Crystal; Symmetry; Case; Theory; Remark; V/N [Å³/atom]; experiment
ordered W0.5Mo0.5O3; No. 25; at p = 5 GPa; PET-MAD-S 1.6 (machine-learned potential); -; 14; -
Fe2ZrSi2; I4/mmm; +1.2% biaxial strain in the (001) plane; MACE-MPA-0 (machine-learned potential); -; 14; -
CdMnTe2; No. 8; -0.75% equibiaxial strain in (001); GGA-PBEsol; -; 31; -
SnC; No. 186; -; PET-OMat-S (machine-learned potential); -; 16; -
Ni2OS; No. 187; at p = 10 GPa; GGA-PBEsol; -; 10; -
Pt3PdSi4; No. 6; +1.2% equibiaxial strain in (100); SevenNet-0 (machine-learned potential); -; 15; -
LuVGe4; No. 22; -; SevenNet-0 (machine-learned potential); -; 17; -
Ge2Mn2O5; No. 164; -; rev-vdW-DF2; -; 12; -
ZnSnO3; No. 12; +3.6% uniaxial deformation along [010]; MACE-MPA-0+D3(BJ) (machine-learned potential); -; 13; -
BAlNSb; No. 25; at p = 12 GPa; PET-MAD-S 1.6 (machine-learned potential); -; 13; -
PbGeO3; No. 155; -; GGA-PBE; -; 13; PbGeO3 (R-3): volume 17.08 Å³/atom (293 K, diffraction)
WC-type NbN; No. 187; -3% equibiaxial strain in (0001); r2SCAN meta-GGA; -; 10; unstrained NbN (P-6m2): volume 10.44 Å³/atom (diffraction)
Sr4P3; No. 220; -; PET-OMat-S (machine-learned potential); -; 29; -
HfZr2SnSe8; No. 82; -; GGA-PBEsol; -; 24; -
wurtzite GaAs; -; -; r2SCAN meta-GGA; -; 23; GaAs (F-43m): volume 22.59 Å³/atom (diffraction)
LuReNiAl; No. 216; -; PET-MAD-S 1.6 (machine-learned potential); -; 16; -
MgHgZnTe3; No. 156; -; MACE-MPA-0 (machine-learned potential); -; 34; -
InAlO3; No. 160; -; GGA-PBEsol; -; 11; -
MgAl3B8; No. 47; +1.2% equibiaxial strain in (001); GGA-PBE; -; 9; -
InGa2AlO6; No. 8; -; GGA-PBE; -; 12; -
Na2PtC2; No. 164; -; PET-OMAD-S (machine-learned potential); -; 18; -
Au3NbS2Te2; Cmm2; -; PET-OMat-S (machine-learned potential); doubtful: it relaxed to a cell whose proportions differ from the given one's by over 8%; 27; -
TiS2; No. 164; -; PBE+D3(BJ); -; 18; volume 19.14 Å³/atom (diffraction)
CuRh2Se4; No. 227; -1.6% equibiaxial strain in (001); r2SCAN meta-GGA; -; 19; -
ordered Zr0.5Ti0.5Si; No. 31; -1.5% uniaxial deformation along [010]; GGA-PBEsol; -; 16; -
Na2PtH6; No. 225; -; MACE-MPA-0 (machine-learned potential); -; 11; -
Na3As-type Na3P; -; -; SevenNet-0 (machine-learned potential); -; 24; volume 23.32 Å³/atom (165 K, diffraction)
NbVS3Te; No. 156; -; PBE+D3(BJ); -; 19; -
PbSnSSe; No. 38; -1% uniaxial deformation along [100]; rev-vdW-DF2; -; 26; -
Ga3Sb2As; No. 156; -0.75% equibiaxial strain in (0001); MACE-MPA-0 (machine-learned potential); -; 28; -
MnCoPd3Ni3; No. 115; -; CHGNet 0.3.0 (machine-learned potential); -; 13; -
MnFePt6; No. 139; -; MACE-MPA-0 (machine-learned potential); -; 15; -